Simulation summary

PET-OMat-S (machine-learned potential) run on ordered Al₀.₅Ga₀.₅Sb [#21] finished: highest zone-centre vibration of the computed cell = 240.6 cm⁻¹
PBE+D3(BJ) run on Zn₂PI [#156] finished: hole mass (harmonic mean over directions) = 0.248 m_e
PBE+D3 run on Sb₂Se₂Te, atomically thin sheet, bilayer, parallel stacking, Se over Te (remark: doubtful) finished: ionization potential = 4.29 eV
r²SCAN run on NbMoN₂ [#164] finished: density of states within about 0.4 eV of the Fermi level = 0.391 states/eV per atom
GGA-PBEsol run on In₃AsSb₂ [#156] finished: volume = 32.5 Å³/atom
PET-OMAD-S+D3(BJ) (machine-learned potential) run on ordered TiPtSi₀.₅Ge₀.₅ [#115], 1:1 superlattice finished: shear modulus (Hill average) = 67.34 GPa, Young's modulus (Hill average) = 179.8 GPa, Poisson's ratio (Hill average) = 0.335, longitudinal speed of sound in a polycrystal = 5.245 km/s, transverse speed of sound in a polycrystal = 2.611 km/s, elastic Debye temperature = 343.1 K
PET-OMat-S (machine-learned potential) run on ordered Ga₀.₇₅Al₀.₂₅P₀.₅Sb₀.₅ [#8] finished: bulk modulus = 56 GPa
revPBE run on ordered PbS₀.₅Se₀.₅ [#129] (remark: doubtful: it includes the strain energy of another functional's geometry) finished: formation energy = -0.56 eV/atom
MACE-MPA-0 (machine-learned potential) run on bismuth scandium oxide [#194] finished: volume = 14.9 Å³/atom [measured: BiScO3 (C2): volume = 13.73 Å³/atom (diffraction)]
DFT-LDA run on Ni₃Sn₂Bi₂ [#8] finished: calculated band gap = 0.00 eV
PET-MAD-S 1.6 (machine-learned potential) run on In2Ga4AsPSb4 [P3m1], 1 + 1 superlattice finished: shear modulus (Hill average) = 29.81 GPa, Young's modulus (Hill average) = 75.16 GPa, elastic constant C11 = 97.67 GPa, elastic constant C12 = 33.16 GPa, elastic constant C13 = 25.77 GPa, elastic constant C33 = 106.8 GPa
GGA-PBEsol run on SnPbSeTe [#11], 2:2 superlattice finished: mean distance from Sn to its 6 nearest neighbours = 3.071 Å, mean distance from Pb to its 6 nearest neighbours = 3.124 Å
GGA-PBEsol run on ordered MnSb₀.₅As₀.₅ [#187], 1:1 superlattice finished: magnetic moment = 1.36 μB/atom
GGA-PBE run on SnSeTe, atomically thin sheet, two monolayers in the same orientation, tellurium above tellurium (remark: doubtful) finished: work function = 5.58 eV
DFT-LDA run on PbSnSeS [#123] finished: formation energy = -0.51 eV/atom
GGA-PBEsol run on SnGe3Se2S2 [Pm], 1 + 1 superlattice finished: formation energy = -0.28 eV/atom
GGA-PBEsol run on InAl3P4 [Amm2] finished: volume = 21.6 Å³/atom
PET-OMat-S (machine-learned potential) run on TiGaAl₂As₄ [#115] finished: bulk modulus = 62 GPa
GGA-PBEsol run on LiAg [R-3m], 2 + 2 superlattice finished: volume = 16.6 Å³/atom [measured: LiAg (Pm-3m): volume = 15.90 Å³/atom (diffraction)]
PET-MAD-S 1.6 (machine-learned potential) run on V₂NbCN₂ [#38] finished: shear modulus (Hill average) = 137.3 GPa, Young's modulus (Hill average) = 347.0 GPa, highest zone-centre vibration of the computed cell = 752.1 cm⁻¹, Poisson's ratio (Hill average) = 0.264, longitudinal speed of sound in a polycrystal = 8.123 km/s, transverse speed of sound in a polycrystal = 4.602 km/s
MS2 run on PdIr [P-6m2], 3 + 3 superlattice (remark: doubtful: it includes the strain energy of another functional's geometry) finished: formation energy = 0.12 eV/atom
GGA-PBE run on D022 TaGa₃ finished: density of states within about 0.4 eV of the Fermi level = 0.260 states/eV per atom
DFT-LDA run on Mg₃In₃Si₂ [#6] finished: density of states within about 0.4 eV of the Fermi level = 0.373 states/eV per atom
GGA-PBEsol run on ordered Cd₀.₇₅Hg₀.₂₅S₀.₅Te₀.₅ [#156] finished: density = 6.043 g/cm³, mean distance to the nearest neighbour = 2.607 Å, lattice constant a = 4.358 Å, lattice constant c = 14.32 Å, mean distance from S to its 4 nearest neighbours = 2.585 Å
GGA-PBEsol run on tungstia [#129] finished: formation energy = -2.18 eV/atom [measured: WO3 (P21/c): formation enthalpy = -838.6 kJ/mol (298 K)]
PBE+D3(BJ) run on ordered ZrSTe₀.₅Se₀.₅ [#156] finished: density of states within about 0.4 eV of the Fermi level = 0.189 states/eV per atom
SevenNet-0 (machine-learned potential) run on Y2Ir2MgAl [Pmma], 2 + 2 superlattice finished: volume = 19.4 Å³/atom
DFT-LDA run on ZrTiCl2F2 [P-6m2], 1 + 1 superlattice (remark: doubtful) finished: magnetic moment = 0.21 μB/atom
WC run on PtNiSi [F-43m] finished: density of states within about 0.4 eV of the Fermi level = 0.465 states/eV per atom
GGA-PBE run on PtAu [#65], 1:1 superlattice finished: volume = 17.0 Å³/atom
r²SCAN run on ordered YAuSn₀.₅Ge₀.₅ [#156], 2:2 superlattice finished: calculated band gap = 0.00 eV
GGA-PBEsol run on ordered Hf₀.₂₅Zr₀.₂₅Ti₀.₅Si₀.₅Ge₀.₅ [#6], 2:2 superlattice finished: density of states within about 0.4 eV of the Fermi level = 0.363 states/eV per atom